Computed values

compound, symmetry, system, experimental value, theory, remark, result
PtHg4, #229, -, -, PBEsol, -, density of states within about 0.4 eV of the Fermi level 0.197 states/eV per atom
Ca2Pd3Ge, #166, "neutral Ca_Ge, simulation box of 24 atoms", -, optB86b-vdW, -, density of states within about 0.4 eV of the Fermi level 0.451 states/eV per atom
WRuO4, P-421m, "neutral W vacancy, 24-atom cell", -, r²SCAN, -, density of states within about 0.4 eV of the Fermi level 0.335 states/eV per atom
Ru5Pt, #187, "neutral V_Ru (site 2 of 3), biaxially strained by +1.5% in the (0001) plane, cell of 24 atoms", -, PBEsol, -, density of states within about 0.4 eV of the Fermi level 1.111 states/eV per atom
MoTaSe2S2, P-6m2, -, -, r²SCAN+rVV10, "doubtful: the average over energy may be far from the value at the Fermi level itself, and can even change the other way", density of states within about 0.4 eV of the Fermi level 0.333 states/eV per atom
actinium mononitride, #186, "Si_N, x_Si = 16.7%", -, r²SCAN, "doubtful: a missing or small moment may come from starting with too little spin, or none", density of states within about 0.4 eV of the Fermi level 0.644 states/eV per atom
iron sesquioxide, #167, -, "ordered moment 4.9 μB (α, for Fe, 4.2 K)", PBE, -, density of states within about 0.4 eV of the Fermi level 0.746 states/eV per atom; spin polarisation near the Fermi level -80.79 %; largest spin moment on one atom 0.863 μB
PdPtGe, #6, -, -, PBE, -, density of states within about 0.4 eV of the Fermi level 0.228 states/eV per atom
ThCr2Si2, #139, "Ta_Th, 1 out of 5", -, optB88-vdW, -, density of states within about 0.4 eV of the Fermi level 0.854 states/eV per atom; net spin moment of the cell 0.000 μB; largest spin moment on one atom 2.009 μB
Ga3P2Sb, #156, "neutral Cu_i, simulation box of 24 atoms", -, PBE, doubtful, density of states within about 0.4 eV of the Fermi level 0.160 states/eV per atom
PtPdSi2, P21/m, "neutral Pd vacancy, 32-atom cell", -, PBE, -, density of states within about 0.4 eV of the Fermi level 0.263 states/eV per atom
Hg2AsI, #160, -, -, r²SCAN, -, density of states within about 0.4 eV of the Fermi level 0.071 states/eV per atom
iron monoaluminide, #221, -, ordered moment 0 μB (for Fe), PBE, -, density of states within about 0.4 eV of the Fermi level 1.090 states/eV per atom; spin polarisation near the Fermi level -66.01 %; largest spin moment on one atom 0.725 μB
2H-elemental silver, -, -, -, LAK, -, density of states within about 0.4 eV of the Fermi level 0.267 states/eV per atom
Th4AsP3, #229, "Sn_As, 1 out of 4", -, PBEsol, -, density of states within about 0.4 eV of the Fermi level 0.719 states/eV per atom
Ge3C, P3m1, "neutral Ge vacancy (next to 3 C), 36-atom cell", -, PBE+D3, -, density of states within about 0.4 eV of the Fermi level 0.199 states/eV per atom
Fe3Pt3Pd2Ni4, #25, "Mn_Ni (site 4 of 4), x_Mn = 12.5%", -, PBE, -, density of states within about 0.4 eV of the Fermi level 0.987 states/eV per atom; spin polarisation near the Fermi level -47.78 %; net spin moment of the cell 30.31 μB; largest spin moment on one atom 3.483 μB
TaWS2Se2, #156, -, -, r²SCAN+D3(BJ), -, density of states within about 0.4 eV of the Fermi level 0.350 states/eV per atom
Zr3CN2, #164, "neutral N_i, simulation box of 36 atoms", -, LDA, -, density of states within about 0.4 eV of the Fermi level 0.266 states/eV per atom
hexagonal iron monotelluride(11-20), #194, 8.0 Å thick film, -, LDA, -, density of states within about 0.4 eV of the Fermi level 1.183 states/eV per atom; spin polarisation near the Fermi level -36.95 %; largest spin moment on one atom 1.421 μB
AuCuSn2, #187, "Bi_Sn (next to 6 Au), 1 out of 16", -, rev-vdW-DF2, -, density of states within about 0.4 eV of the Fermi level 0.326 states/eV per atom
PdIn, #123, at a (001) biaxial strain of +1%, -, r²SCAN, -, density of states within about 0.4 eV of the Fermi level 0.338 states/eV per atom
manganese diboride, #191, -, "ordered moment 2.6 μB (for Mn, by neutron diffraction)", PBE, not the ground state, density of states within about 0.4 eV of the Fermi level 0.370 states/eV per atom; spin polarisation near the Fermi level 0.22 %; largest spin moment on one atom 1.816 μB
KNi2Se2, I4/mmm, "Mn substituting for Ni, 1 in 10", -, r²SCAN, -, density of states within about 0.4 eV of the Fermi level 0.656 states/eV per atom; spin polarisation near the Fermi level -27.11 %; net spin moment of the cell 14.35 μB; largest spin moment on one atom 3.924 μB
B2 TiRu, #221, -, -, LDA, -, density of states within about 0.4 eV of the Fermi level 0.311 states/eV per atom
Pt2Pd2GeSi3, #6, "Al_Ge, 1 out of 4", -, r²SCAN, -, density of states within about 0.4 eV of the Fermi level 0.237 states/eV per atom
CoNiSi4, #129, -, -, r²SCAN, -, density of states within about 0.4 eV of the Fermi level 0.180 states/eV per atom
MnP-type PdGe, Pnma, "Si substituting for Ge, 25% Si", -, PBE, -, density of states within about 0.4 eV of the Fermi level 0.294 states/eV per atom
In3AlGa2As3Sb3, #157, -, -, r²SCAN, -, density of states within about 0.4 eV of the Fermi level 0.078 states/eV per atom
HfZr2TaS8, #3, -, -, r²SCAN+D3(BJ), doubtful, density of states within about 0.4 eV of the Fermi level 0.279 states/eV per atom
ThCr2Si2-type YIr2Si2, -, "Ge_Si, 1 out of 10", -, r²SCAN, -, density of states within about 0.4 eV of the Fermi level 0.294 states/eV per atom
Hf2CO, #166, "neutral C_i, simulation box of 28 atoms", -, PBEsol, -, density of states within about 0.4 eV of the Fermi level 0.226 states/eV per atom